{"compound": "SiP (silicon monophosphide)", "space_group": "P-3m1", "experimental value": "SiP (Cmc21): density = 2.4 g/cm³ (powder)", "method": "r2SCAN+rVV10", "lattice parameter a [Å]": 3.530, "lattice parameter c [Å]": 7.685, "crystal density [g/cm³]": 2.365, "⟨dNN⟩ [Å]": 2.264}
{"compound": "eta-Ti3N2", "space_group": "R-3m", "method": "r2SCAN", "lattice parameter a [Å]": 2.997, "lattice parameter c [Å]": 21.50, "crystal density [g/cm³]": 5.113, "⟨dNN⟩ [Å]": 2.089}
{"compound": "WTe3Se8", "space_group": "R-3m", "system": "at 4 GPa", "method": "r2SCAN+rVV10", "lattice parameter a [Å]": 7.747, "lattice parameter c [Å]": 17.07, "crystal density [g/cm³]": 6.728, "⟨dNN⟩ [Å]": 2.623, "shortest Te–neighbor distance in the first coordination shell [Å]": 2.771, "longest Te–neighbour distance in the first coordination sphere [Å]": 2.774}
{"compound": "SiGe", "space_group": "P3m1", "system": "+4.5% biaxial strain in the (0001) plane", "method": "r2SCAN", "lattice parameter a [Å]": 4.090, "lattice parameter c [Å]": 15.86, "crystal density [g/cm³]": 3.639, "⟨dNN⟩ [Å]": 2.416, "shortest Si–neighbor distance in the first coordination shell [Å]": 2.406, "longest Si–neighbour distance in the first coordination sphere [Å]": 2.482}
{"compound": "chalcopyrite silver thioaluminate", "system": "+2.4% (110) biaxial strain", "experimental value": "unstrained AgAlS2 (chalcopyrite, I-42d): a = 5.707, c = 10.28 Å (298 K), density = 3.94 g/cm³", "method": "r2SCAN", "lattice parameter a [Å]": 5.730, "lattice parameter c [Å]": 10.59, "crystal density [g/cm³]": 3.806, "⟨dNN⟩ [Å]": 2.343, "shortest Ag–neighbor distance in the first coordination shell [Å]": 2.575, "longest Ag–neighbour distance in the first coordination sphere [Å]": 2.602}
{"compound": "AuPd4Cr", "space_group": "Pmmm", "method": "r2SCAN", "lattice parameter a [Å]": 2.840, "unit cell dimension b [Å]": 3.827, "lattice parameter c [Å]": 8.431, "crystal density [g/cm³]": 12.22, "⟨dNN⟩ [Å]": 2.729, "mean bond length at the Cr site for 12-fold coordination [Å]": 2.752}
{"compound": "Zn3BeS2Se2", "space_group": "Cmm2", "system": "-0.5% (001) biaxial strain", "method": "r2SCAN", "lattice parameter a [Å]": 7.578, "unit cell dimension b [Å]": 7.621, "lattice parameter c [Å]": 5.427, "crystal density [g/cm³]": 4.527, "⟨dNN⟩ [Å]": 2.250, "shortest Be–neighbor distance in the first coordination shell [Å]": 2.153}
{"compound": "Zn3AuPt2", "space_group": "P4/mmm", "system": "at 3 GPa", "method": "r2SCAN", "lattice parameter a [Å]": 2.841, "lattice parameter c [Å]": 10.72, "crystal density [g/cm³]": 15.02, "⟨dNN⟩ [Å]": 2.661, "shortest Au–neighbor distance in the first coordination shell [Å]": 2.782, "longest Au–neighbour distance in the first coordination sphere [Å]": 2.841}
{"compound": "ordered InAs0.4Sb0.6", "space_group": "Imm2", "method": "r2SCAN", "lattice parameter a [Å]": 4.514, "unit cell dimension b [Å]": 22.59, "lattice parameter c [Å]": 6.357, "crystal density [g/cm³]": 5.581, "⟨dNN⟩ [Å]": 2.719, "shortest In–neighbor distance in the first coordination shell [Å]": 2.656}
{"compound": "orthorhombic tridymite (silicon(IV) oxide)", "space_group": "C222_1", "system": "-2% strain applied along the [001] axis", "experimental value": "SiO2 (C2221): a = 5.034, b = 8.755, c = 8.212 Å (diffraction, on the paper's own axes); unstrained SiO2 (α-tridymite, C2221): density = 2.26 g/cm³ (natural mineral)", "method": "HSE06", "lattice parameter a [Å]": 4.988, "unit cell dimension b [Å]": 8.907, "lattice parameter c [Å]": 8.181, "crystal density [g/cm³]": 2.196, "⟨dNN⟩ [Å]": 1.604, "shortest O–neighbor distance in the first coordination shell [Å]": 1.599}
{"compound": "hexagonal Sb2Te", "space_group": "P-3m1", "experimental value": "a = 4.274, c = 17.652 Å (trigonal)", "method": "r2SCAN+D3(BJ)", "lattice parameter a [Å]": 4.307, "lattice parameter c [Å]": 17.77, "crystal density [g/cm³]": 6.478, "⟨dNN⟩ [Å]": 2.981, "shortest Te–neighbor distance in the first coordination shell [Å]": 3.004, "longest Te–neighbour distance in the first coordination sphere [Å]": 3.165}
{"compound": "MoBa3O6", "space_group": "C2/m", "system": "+1% (010) biaxial strain", "method": "r2SCAN", "lattice parameter a [Å]": 10.61, "unit cell dimension b [Å]": 6.032, "lattice parameter c [Å]": 6.378, "crystal density [g/cm³]": 5.885, "⟨dNN⟩ [Å]": 2.145, "shortest Ba–neighbor distance in the first coordination shell [Å]": 2.586}